| Crystal | Symmetry | System | Theory | Remark | Result | experiment |
|---|---|---|---|---|---|---|
| NbPd6Cu intermetallic | P4/mmm | neutral vacant Nb site, 32-atom cell, from the pure elements | PBEsol | - | defect formation enthalpy ΔH_f 3.77 eV | - |
| LaPdSn2 intermetallic | Cmcm | (100) surface plane, 6.7 Å film | r²SCAN | - | average nearest-neighbor distance 2.793 Å; film thickness (nucleus to nucleus) 5.159 Å; minimum interatomic distance 2.601 Å | - |
| V3WCr intermetallic | C2/m | - | HSE06 | - | electronic density of states near the Fermi level (within about 0.2 eV) 0.827 states/eV per atom | - |
| Pb4CdSTe4 | R-3m | (11-20) surface, 6.6 Å film | HSE06 | - | average nearest-neighbor distance 2.858 Å; film thickness (nucleus to nucleus) 4.724 Å; minimum interatomic distance 2.674 Å | - |
| Zr2NbPd intermetallic | P4/mmm | neutral antisite Nb on the Pd sublattice, 32-atom cell | PBEsol | - | electronic density of states near the Fermi level (within about 0.4 eV) 0.989 states/eV per atom | - |
| potassium sodium niobium oxide K2NaNbO4 | I-4 | Sr-on-K substitution (site 2 of 2), 1 in 10 | AM05 | doubtful: it includes the strain energy of another functional's geometry | energy of substitution 0.08 eV | - |
| Co2Al5 | P63/mmc | Rh substituting for Co (6-fold site), 1 in 8 | OFR2 | doubtful: it includes the strain energy of another functional's geometry | energy of substitution -0.58 eV | - |
| 3R-tungsten(IV) selenide | R3m | - | MACE-MPA-0+D3(BJ) (machine-learned potential) | - | isotropic shear modulus μ (Hill approximation) 42.00 GPa; Young's modulus E in the Hill approximation 103.3 GPa; elastic stiffness constant C11 197.7 GPa; elastic stiffness constant C12 33.22 GPa; elastic stiffness constant C13 20.02 GPa; elastic stiffness constant C33 82.72 GPa | WSe2 (P63/mmc): Young's modulus 258.6 GPa (monolayer) |
| TaMnTe2 | P21/c | - | PET-OMat-S (machine-learned potential) | doubtful: it includes the strain energy of another functional's geometry | ΔH_f -0.27 eV atom⁻¹ | - |
| Au2Zn3Sn2 intermetallic | P63/mmc | In-on-Sn substitution, 1 in 12 | HSE06 | - | energy of substitution -0.41 eV | - |
| Cd8S2Se5Te | Cm | neutral Se vacancy (site 2 of 5), 32-atom cell, from the pure elements | N12 | doubtful: it includes the strain energy of another functional's geometry | defect formation enthalpy ΔH_f 2.72 eV | - |
| Nb4Ba2LiNaO12 | I4/mmm | - | MS0 | - | electronic density of states near the Fermi level (within about 0.4 eV) 0.177 states/eV per atom | - |
| scandium iridium boride Sc2Ir6B | Fm-3m | (111) surface plane, 4.6 Å film | HSE12s | - | work function 4.89 eV | - |
| LaRhIn intermetallic | P31m | neutral antisite Rh on the In sublattice, 27-atom cell, from the pure elements | PBEsol | - | defect formation enthalpy ΔH_f 1.03 eV | - |
| In3PAs2 | P63mc | neutral vacant As site (site 1 of 2), 36-atom cell | HSE06 | - | calculated largest gap near E_F 0.228 eV; calculated E_LUMO − E_HOMO 0.000 eV; total magnetic moment per cell 1 μB; largest atomic spin magnetic moment 0.092 μB | undoped In3PAs2 (alloy, F-43m): band gap 0.7 eV (0 K, transmission edge and photoluminescence) |
| Zr2FeIn intermetallic | P4/mmm | (110) surface plane, 8.9 Å film | LDA | - | calculated energy band gap 0.00 eV | - |
| AuAg6Zn2 | C2/m | - | PBEsol | - | K_0 120 GPa | - |
| hafnium gallium sulfide HfGaS | P4/nmm | neutral vacant Ga site, 24-atom cell | r2SCAN+SOC | - | electronic density of states near the Fermi level (within about 0.4 eV) 0.292 states/eV per atom | - |
| WRh2Co intermetallic | - | (100)-oriented film, about 8 Å thick ({0001} on the underlying hexagonal axes), with Mo for the outermost Co | HSE06 | - | calculated energy band gap 0.00 eV | - |
| RbCrO3Cl | P21/c | - | r²SCAN | - | lattice parameter a 8.032 Å; lattice parameter b 7.585 Å; length of lattice vector c 8.023 Å | - |
| NiCu3 intermetallic | I4/mmm | (100) surface plane, 8.9 Å film | PET-OMat-S (machine-learned potential) | - | surface formation energy 1.83 J/m² | - |
| beryllium mercury sulfide BeHg3S4 | Amm2 | - | r²SCAN | - | electron effective mass m* 0.10 m₀ | - |
| MgSc3Ir2 intermetallic | - | (110)-oriented film, about 9 Å thick (on the ordered crystal's own axes) | LDA | doubtful | electronic density of states near the Fermi level (within about 0.2 eV) 0.821 states/eV per atom | - |
| GaIn5P5As | Cm | S-on-P substitution (site 5 of 5), 1 in 15 | HSE06 | doubtful | energy of substitution 0.50 eV | - |
| MgB4 (magnesium tetraboride) | Pnma | Li-on-B substitution (5-fold site), 1 in 32 | PBEsol | - | energy of substitution 3.64 eV | - |
| Sn (elemental tin) | - | (110)-oriented film, about 8 Å thick, with Bi for the outermost Sn | HSE06 | - | electronic density of states near the Fermi level (within about 0.2 eV) 0.366 states/eV per atom | - |
| SrSeO3 (strontium selenite) | Pnma | Sb-on-Se substitution, 25% Sb | SCAN+rVV10 | doubtful | total magnetic moment per cell 0.200 μB; largest atomic spin magnetic moment 0.042 μB | - |
| delta-Ni2Al3 | P-3m1 | As-on-Al substitution (11-fold site), 1 in 18 | v2-sregTM | - | electronic density of states near the Fermi level (within about 0.4 eV) 0.273 states/eV per atom | - |
| LaRh2CoB | P2/m | - | optPBE-vdW | - | electronic density of states near the Fermi level (within about 0.4 eV) 0.591 states/eV per atom; spin polarisation near the Fermi level -47.26 %; largest atomic spin magnetic moment 0.685 μB | - |
| tetragonal rutile tin(IV) oxide | - | Ge-on-O substitution, 25% Ge | TPSS | - | optical reflectivity at a wavelength of 589 nm 37.90 %; absorption index k at 589 nm 1.929; real part of the complex refractive index at 193 nm 1.697; absorption index k at 193 nm 1.173 | - |
| TiWCo3Al3 intermetallic | P-4m2 | Ni-on-Co substitution (next to 4 Al, 4 Co and 4 W), 1 in 12 | r²SCAN | - | electronic density of states near the Fermi level (within about 0.4 eV) 0.637 states/eV per atom; spin polarisation near the Fermi level -25.49 %; total magnetic moment per cell 21.94 μB; largest atomic spin magnetic moment 1.780 μB | - |
| CoNi2Au3Sn6 intermetallic | C2/m | - | r2SCAN+rVV10 | - | calculated energy band gap 0.00 eV | - |